Computed values

hexagonal perovskite BaNiO₃, (112̄0) biaxial strain, ε = -1% / HSE06 / calculated energy gap 3.24 eV
MgCd₃SeTe₃ (P3m1) / HSE06 / calculated energy gap 1.44 eV
chalcopyrite LiInTe₂ (I4̄2d) / LDA / calculated energy gap 1.50 eV [lab value: band gap = 1.46 eV (chalcopyrite)]
Rh₂CoGe (I4/mmm) / HSE06 / calculated energy gap 0.00 eV
Ti₈MnWCo₂ (C2/m), +1.5% shear, axes [100] and [010] / HSE06 / calculated energy gap 0.00 eV
LuHBrI (P3̄m1), P3̄m1 ordering, 10% unlike pairs / revPBE0 / calculated energy gap 4.98 eV
Ga2Sc3N5 (C2/m), +3% biaxial strain in the (010) plane, other dimensions held / MS1 / calculated energy gap 1.65 eV
orthorhombic LaTaO₄, +1.5% shear, axes [001] and [100] / r2SCAN / calculated energy gap 3.84 eV
TiZnSn (P6₃/mmc), at the lattice parameters of TiZnAl / HSE12s / calculated energy gap 0.00 eV
MgAl₂Se₄ (I4̄2m) / MS-PBEl / calculated energy gap 2.76 eV
GdNbO4 (I41/a), -1.2% biaxial strain in the (001) plane / HSE06 / calculated energy gap 5.51 eV [lab value: unstrained GdNbO4 (monoclinic fergusonite, C2/c): band gap = 4.93 eV (powder, UV-vis diffuse reflectance)]
MoP (P6̄m2), (112̄0) biaxial strain, ε = +2% / HSE06 / calculated energy gap 0.00 eV [lab value: unstrained MoP (P-6m2): band gap = 0 eV (a metal, no gap)]
SnMoS₄ (Cm), at the lattice parameters of SnMoSe₄ / HSE06 / calculated energy gap 0.00 eV
MgTiF6 (P-31c) / HSE06 / calculated energy gap 7.02 eV
Mg2Hg2ZnTe5 (I-4m2) / r2SCAN / calculated energy gap 0.89 eV
Cd3SnTe3S (Cm) / r2SCAN / calculated energy gap 0.83 eV
NiCuAl₂ (P4/mmm), (001) biaxial strain, ε = +1% / r2SCAN / calculated energy gap 0.00 eV
SnCd₅Se₅Te (P2/m), at 3 GPa / HSE06 / calculated energy gap 0.00 eV
Cd₆HgTe₇ (R3m) / HSE06 / calculated energy gap 1.05 eV
Mo2ZrSe5Te (P3m1) / r2SCAN+rVV10 / calculated energy gap 0.00 eV
Y₄Co₄InGa (C2), magnetic ordering: ferromagnetic / HSE06 / calculated energy gap 0.00 eV
Lu₂Fe₁₇ (R3̄m) / HSE06 / calculated energy gap 0.00 eV
AlGaP₂Te₄Se₄ (P1), ε_[100] = -0.5%, uniaxial / HISS / calculated energy gap 1.72 eV
LiCdInTe₂Se (P1), P1 ordering, 56% unlike pairs / HSE06 / calculated energy gap 1.71 eV
Y₂CuGe₆ (Amm2) / PBEsol / calculated energy gap 0.00 eV
MgZrS₂ (P6₃/mmc) / GW (G₀W₀@r2SCAN) / calculated energy gap 0.86 eV
Sn₂HfGeO₆ (R3) / HSE12 / calculated energy gap 3.10 eV
Lu4Si3GeO14 (R-3m) / r2SCAN / calculated energy gap 5.07 eV
stannite Cu2CdGeSe4 (I-42m) / r2SCAN0 / calculated energy gap 1.67 eV [lab value: band gap = 1.29 eV (α, stannite type)]
WCo₆Al₅ (Cmmm), spin polarisation off / r2SCAN / calculated energy gap 0.00 eV
tetradymite-type Bi₂Te₂Se (R3̄m), ε_[11̄00] = +1.5%, uniaxial / rVV10 / calculated energy gap 0.00 eV [lab value: unstrained Bi2Te2Se (kawazulite, rhombohedral tetradymite-type, R-3m): band gap = 0.28 eV (295 K, infrared transmission)]
C₁₄H₈Hg₂I₄S₆ (P1̄), (001) biaxial strain, ε = +2.25% / PBEsol+D3(BJ) / calculated energy gap 1.90 eV